Simulation summary

When a freestanding sheet of 4Hc-tantalum diselenide in P6₃mc (4-layer) is calculated with PBE+D3(BJ), the work function φ is 5.43 eV. Experiment gives TaSe2 (P63/mmc) a work function of 5.5 eV (film, 4 layers, in-situ ultraviolet photoemission).
We ran r2SCAN on a (010)-oriented surface of Ta₂AsP in Imm2 (5.1 Å thick film) and found that its work function φ is 4.62 eV.
We ran r2SCAN+rVV10 on a (001)-oriented surface of titanium vanadium silicide (TiVSi₄) in P2/c (8.1 Å thick film) and found that its work function φ is 4.23 eV.
We ran PBE on a (110)-oriented surface of MnNiAl₂ intermetallic in P4/mmm (5.9 Å thick film) and found that its work function φ is 4.82 eV.
We ran PBEsol on the (010) surface of TiRe in Cmmm (18.2 Å film) and found that its work function φ is 4.85 eV.
We ran PBEsol on the (110) surface of CuTe in Fm-3m (3.8 Å film) and found that its work function φ is 5.04 eV.
We ran WC on a (100)-oriented slab of palladium indium antimonide (Pd₂InSb) (ca. 8 Å thick, in the ordered crystal's own setting, outermost In sites occupied by Au) and found that its work function φ is 5.04 eV.
We ran PBE on the (100) surface of MoP2 in C2/m (11.1 Å film) and found that its work function φ is 4.58 eV.